[PET-MAD-S 1.6 (machine-learned potential)] SnAuSc (Pnma): frequency of the lowest Γ-point optical mode (negative values denote imaginary frequencies) = 34.13 cm^-1
[PBEsol] KSc2I6 (P-31m): V/N = 41 Å^3/atom
[TM] ZrGe (P6₃/mmc): V/N = 21 Å^3/atom
[MS1] CoNiCu4Al4 (Cm), +1% uniaxial strain along [001]: D(E) averaged from about 0.2 eV below to about 0.2 eV above EF = 0.500 states/eV per atom
[r2SCAN] Hf4NiGaN2 (P-6m2), on the lattice of Hf4ZnGaN2: D(E) averaged from about 0.2 eV below to about 0.2 eV above EF = 0.579 states/eV per atom
[PBEsol] NiFe₄Ti₅ (P4/mmm): E_f = -0.4 eV/atom
[PBEsol] Ti4CoPt (P4/mmm): single-crystal elastic constant C13 = 139.7 GPa, single-crystal elastic constant C33 = 207.7 GPa, single-crystal elastic constant C44 = 85.33 GPa, largest on-site spin moment = 0.511 Bohr magnetons, Voigt-Reuss-Hill Poisson ratio ν_VRH = 0.326, polycrystalline longitudinal elastic wave velocity vl = 5.494 km s⁻¹
[r²SCAN+rVV10] SnAsS₃ (R-3): E_f = -0.2 eV/atom
[WC] CrRuSb₂ (Pmc2₁), ↑↓↑↓ spin order: D(E) averaged from about 0.4 eV below to about 0.4 eV above EF = 0.742 states/eV per atom, largest on-site spin moment = 2.452 Bohr magnetons, energy relative to the ferromagnetically initialized state = 94.60 meV per Cr atom
[LDA] Sr2Au3AlPb4 (P-4m2): D(E) averaged from about 0.2 eV below to about 0.2 eV above EF = 0.398 states/eV per atom
[PET-OMat-S (machine-learned potential)] Ni₄Pt₄Mo (I4/mmm): frequency of the lowest Γ-point optical mode (negative values denote imaginary frequencies) = 65.55 cm^-1
[HSE06] SnZnMn₆ (Pm) (remark: doubtful: the cells may be in different spin or electronic states, so their differences needn't come from the stated change): D(E) averaged from about 0.2 eV below to about 0.2 eV above EF = 0.363 states/eV per atom, spin polarization near EF = 12.84 %, largest on-site spin moment = 3.840 Bohr magnetons
[r2SCAN] Cu₅Ta (P-62m): E_f = 0.1 eV/atom
[r²SCAN+rVV10] TiSi2-type Al₂Ru, +1% equibiaxial strain in (001): calculated smallest valence-to-conduction band gap at the same k-point = 1.310 eV
[LDA] AlSc₄AgSe₈ (P-42m), [100] axis strained uniaxially by +1.2% (remark: doubtful): average electron effective mass = 1.92 m0
[optB88-vdW] Ni4BGe (P4/mmm): E_f = -0.1 eV/atom
[LDA (VWN)] AgV₃ (Pm-3m), under 2.5 GPa pressure: D(E) averaged from about 0.2 eV below to about 0.2 eV above EF = 1.666 states/eV per atom, average electron speed at the Fermi level = 2.418 10⁵ m/s
[PET-OMAD-S (machine-learned potential)] In3Ga4SbAs6 (R3m), -2% biaxial strain in the (0001) plane: V/N = 25 Å^3/atom
[TM] Ni₃IrTi₃Si₅ (R3m): D(E) averaged from about 0.4 eV below to about 0.4 eV above EF = 0.487 states/eV per atom
[r2SCAN] PtFe₆Mn (Pmm2): V/N = 13 Å^3/atom
[r²SCAN+D3(BJ)] Mo₂Ta₂S₇Te (P3m1), [1-100] axis strained uniaxially by +0.5%: V/N = 20 Å^3/atom
[MS0] MoTa₂S₂Se₄ (P3m1): reflectance at 589 nm = 32.38 %, refractive index at 589 nm = 3.563, imaginary part of the refractive index at 589 nm = 0.506, refractive index at 193 nm = 2.108, imaginary part of the refractive index at 193 nm = 2.364
[r2SCAN] Ni2CoTaO6 (R3): E_f = -1.8 eV/atom
[r2SCAN] Pb₂STe (R-3m), R-3m configuration, 25% heteroatomic pairs: V/N = 31 Å^3/atom
[r2SCAN] InV₃ (Cmcm), same cell size and shape as V₃Al: D(E) averaged from about 0.2 eV below to about 0.2 eV above EF = 0.708 states/eV per atom, GH = 84.02 GPa, polycrystalline Young's modulus (Hill) = 225.3 GPa, Voigt-Reuss-Hill Poisson ratio ν_VRH = 0.341, polycrystalline longitudinal elastic wave velocity vl = 6.546 km s⁻¹, polycrystalline shear wave velocity = 3.218 km s⁻¹
[PBEsol] Na2ThSb2 (P-3m1): single-crystal elastic constant C33 = 49.14 GPa, single-crystal elastic constant C44 = 21.19 GPa, Voigt-Reuss-Hill Poisson ratio ν_VRH = 0.270, polycrystalline longitudinal elastic wave velocity vl = 3.374 km s⁻¹, polycrystalline shear wave velocity = 1.895 km s⁻¹, ΘD (elastic) = 200.1 K
[LDA] C₅N₄ (R3c), +2% equibiaxial strain in (11-20): calculated smallest valence-to-conduction band gap at the same k-point = 6.002 eV
[PBEsol] Sn₄Ir (Ccce), -3.6% equibiaxial strain in (010) (remark: doubtful): D(E) averaged from about 0.2 eV below to about 0.2 eV above EF = 0.289 states/eV per atom
[MACE-MPA-0 (machine-learned potential)] Al₂Co₃ (R-3m), [0001] axis strained uniaxially by +0.8%: V/N = 13 Å^3/atom
[r2SCAN] Mn₅B₂Si (I4/mcm): total magnetic moment per atom = 1.2 Bohr magnetons per atom [measured: saturation moment per atom = 0.7664 μB (polycrystal, 5 K, SQUID magnetometry)]
[HSE06] Mg4Ta2Ni3Pd3 (P4/mmm): D(E) averaged from about 0.4 eV below to about 0.4 eV above EF = 0.377 states/eV per atom
[PET-OMAD-S (machine-learned potential)] Ti3MoAl2 (P-3m1), -1.5% uniaxial strain along [0001]: V/N = 15 Å^3/atom